formula; symmetry; system; functional; remark; result; lab value
hexagonal MnPtGa; -; (10-12)-oriented surface; r2SCAN meta-GGA; -; surface energy γ 1.3 J/m²; -
NaGeN; P63mc; gap: own, wavelength: 589, thickness: 500; r2SCAN+rVV10; -; "calculated optical absorption edge minus bandgap 0.40 eV; calculated Kane energy parameter of the lowest vertical band-to-band transition 3.59 eV; real refractive index (589 nm) 2.84; Δn(589 nm) 0.331"; -
ordered PbZr0.75Ti0.25O3; P1; -; HSE06 hybrid DFT; -; calculated band-gap energy 4.0 eV; -
chalcopyrite ZnSiAs2; -; temperature: 300, mass of: Zn, mass: 9.0; Boltzmann equation in r2SCAN, with Zn's mass set to 9; -; "r2SCAN Boltzmann-transport lattice thermal conductivity κ_lat at room temperature, averaged over x, y and z, with the mass of one element artificially changed 66.26 W m-1 K-1; maximum directional κ_L at room temperature from the r2SCAN phonon Boltzmann transport equation with one element's mass modified 69.47 W m-1 K-1; lattice thermal conductivity along the least conductive direction at room temperature (BTE, r2SCAN, one element's atomic mass modified) 64.66 W m-1 K-1; κ_L,max/κ_L,min at room temperature (r²SCAN, BTE, mass of one element modified) 1.07; isotopically pure average lattice thermal conductivity at room temperature (r2SCAN, BTE, one element's mass changed) 66.98 W m-1 K-1; average phonon linewidth-to-frequency ratio at room temperature from the r2SCAN Boltzmann transport equation with the mass of one element modified 0.30 %"; -
tantalum vanadium boride Ta3V2B6; Cmmm; -; r2SCAN meta-GGA; -; incompressibility 298 GPa; -
magnesium aluminum oxide MgAl2O4; P21/m; (101)-oriented surface; r2SCAN meta-GGA; -; surface energy γ 1.0 J/m²; MgAl2O4 (spinel, Fd-3m): mean surface energy 1.8 J/m² (surface enthalpy, derived indirectly, oxide melt solution calorimetry)
calcium terbium sulfide CaTb2S4; Fd-3m; -; r2SCAN meta-GGA; 4f moments left out; magnetic moment per atom 0.0 μB per atom; -
hafnium titanium nitride HfTi4N4; I4/m; -; r2SCAN meta-GGA; -; "ħω_p (r²SCAN) 4.16 eV; ρ(300 K) for 8 nm × 8 nm wire from r2SCAN 49.6 uOhm cm; Ziman resistivity ρ_e-ph at T = 77 K (r²SCAN) 3.23 uOhm cm; τ_Drude (300 K, r2SCAN) 6.9 fs; temperature coefficient of resistivity (TCR) due to electron-phonon scattering at room temperature, calculated with r2SCAN 0.449 % per K; resistivity ratio of the least conductive to the most conductive direction at the r2SCAN level 1.15"; -
palladium indium germanide Pd4InGe; Pmc21; -; r2SCAN meta-GGA; -; magnetic moment per atom 0.0 μB per atom; -
niobium germanide Nb5Ge4; Pnma; (010)-oriented surface; DFT (PBEsol); -; surface energy γ 1.8 J/m²; -
yttrium gold oxide YAuO2; P63/mmc; -; r2SCAN meta-GGA; -; "density ρ 7.99 g/cc; energy relative to competing phases 56 meV per atom; cohesive energy of the solid 5.73 eV per atom"; -
hexagonal antiperovskite Ba3SbN; -; -; r2SCAN+rVV10; -; "G 16 GPa; Young's modulus (Y) 42 GPa"; -
lead titanium oxide Pb3TiO5; P21; -; harmonic phonons in HSE06 (as a correction to r2SCAN's); -; "mean phonon wavenumber at the HSE06 level 271 cm^-1; harmonic ZPVE at the HSE06 level 50.4 meV per atom; HSE06 frequency of the lowest cell-doubling zone-boundary mode (imaginary modes shown as negative) 19 cm^-1; HSE06 maximum phonon frequency ω_max 791 cm^-1; average Ti force constant calculated with the HSE06 hybrid functional 549 N/m; average vibrational frequency of Ti (HSE06) 376 cm^-1"; -
manganese gallium germanide MnGaGe; P4/nmm; (112)-oriented surface; r2SCAN meta-GGA; -; work function 4.3 eV; -
intermetallic RuAl3; P42/mnm; -; DD-r2SCANH with spin-orbit coupling; -; DD-r²SCANH E_g(min. direct) − E_g(fundamental) 0.72 eV; -
intermetallic YAu; Cmcm; -; r2SCAN meta-GGA; -; mean atomic volume 24 A^3/atom; YAu (Pm-3m): volume 22.54 Å³/atom (diffraction)
YScSiO5; C2/c; -; r2SCAN meta-GGA; -; magnetic moment per atom 0.0 μB per atom; -
La2Cu7Ga3; P2/m; -; r2SCAN meta-GGA; -; bulk resistivity at room temperature 23 uOhm cm; -
Ca3Cu2(AsO4)4; P1; -; AMSET without the carriers' screening of phonons (r2SCAN's bands fitted to HSE06's, with spin-orbit coupling); -; "relative contribution of polar optical phonons to electron scattering in the pure crystal at 900 K 68 %; n-type power factor anisotropy at 900 K (AMSET, best-axis peak over worst-axis value at the same doping) 9.2; peak n-type thermoelectric power factor S²σ at 900 K along the most favorable axis, from AMSET 0.1 μW/(cm K²); electrical conductivity at an electron concentration of 10¹⁹ cm⁻³ and 900 K (AMSET) 0.00 S/cm; AMSET-calculated mobility at 900 K for an electron concentration of 10¹⁹ cm⁻³ 0.0 cm² V⁻¹ s⁻¹"; -
Cu3NbTe2Se2; Cmm2; -; r2SCAN+rVV10; -; "κ_ph,a (300 K, r2SCAN BTE) 5.52 W m-1 K-1; component of the lattice thermal conductivity tensor along b at room temperature (DFT-r2SCAN, BTE) 5.40 W m-1 K-1; c-axis lattice thermal conductivity at room temperature from the Boltzmann transport equation with r2SCAN 5.19 W m-1 K-1; phonon mean free path at 50% cumulative lattice thermal conductivity at room temperature (BTE, r2SCAN) 84.4 nm; directionally averaged lattice thermal conductivity κ_l at room temperature for a monoisotopic composition (Peierls–Boltzmann equation, r2SCAN) 5.46 W m-1 K-1; four-phonon contribution to the total scattering rate of heat-carrying phonons at room temperature (BTE, r2SCAN) 8.9 %"; -
copper beryllium tin telluride Cu2BeSnTe4; I-4; -; r2SCAN+rVV10; -; "density ρ 5.96 g/cc; energy relative to competing phases 15 meV per atom; cohesive energy of the solid 3.43 eV per atom"; -
chromium niobium oxide CrNbO4; C2/m; -; Boltzmann equation in r2SCAN; without scattering by spins; "ratio of maximum to minimum directional lattice thermal conductivity at room temperature from the Boltzmann transport equation with the r2SCAN functional 1.61; lattice thermal conductivity along the least conductive direction at room temperature (r2SCAN) 17.2 W m-1 K-1; average lattice thermal conductivity at room temperature from the Boltzmann transport equation with r2SCAN 21.06 W m-1 K-1"; -
Gd4TiO4Se4; C2/m; -; r2SCAN meta-GGA; the magnetic order is undecided; magnetic moment per atom 0.0 μB per atom; -
CaZrGe2O7; C2; -; r2SCAN meta-GGA; -; optical dielectric constant calculated with r2SCAN 3.42; -
Sc3As2Se; Immm; -; r2SCAN meta-GGA; -; ΔH_f -1.7 eV per atom; -
calcium cadmium sulfide CaCd2S3; Imm2; -; Boltzmann equation in r2SCAN+rVV10; -; "off-diagonal fraction κ_OD/κ_L at room temperature (BTE, r2SCAN) 2.67 %; ratio of maximum to minimum directional lattice thermal conductivity at room temperature from the Boltzmann transport equation with the r2SCAN functional 1.91; lowest directional κ_L at room temperature (r2SCAN, phonon BTE) 3.02 W m-1 K-1; average phonon linewidth-to-frequency ratio at room temperature from the Boltzmann transport equation with r2SCAN 1.47 %; average lattice thermal conductivity at room temperature from the Boltzmann transport equation with r2SCAN 4.04 W m-1 K-1"; -
HfH2S; P-3m1; -; r2SCAN+rVV10; -; mean atomic volume 12 A^3/atom; -
intermetallic Li5CuAl2; Pbam; -; r2SCAN meta-GGA; -; "relative spread of the superconducting gap over the Fermi surface (r2SCAN, with any SOC correction) 59 %; London magnetic penetration depth of the defect-free crystal (r2SCAN plus any SOC correction) 49 nm; coherence length ξ of the defect-free superconductor from r2SCAN, with any correction for spin-orbit interaction 533 nm; r2SCAN λ⟨ω²⟩ with spin-orbit correction where applied 331 meV²; α²F-weighted log-average phonon energy from r2SCAN, including any correction for SOC 19.0 meV"; -
ScRhTe; F-43m; -; r2SCAN+rVV10; -; mean atomic volume 20 A^3/atom; -
intermetallic WNi2; Immm; -; r2SCAN meta-GGA; -; mean atomic volume 12 A^3/atom; -
RhSbSe; P213; (110) surface; r2SCAN+rVV10; -; surface energy γ 1.5 J/m²; -
NbW2Mo8; C2/m; (110) surface; r2SCAN meta-GGA; -; surface energy γ 3.3 J/m²; -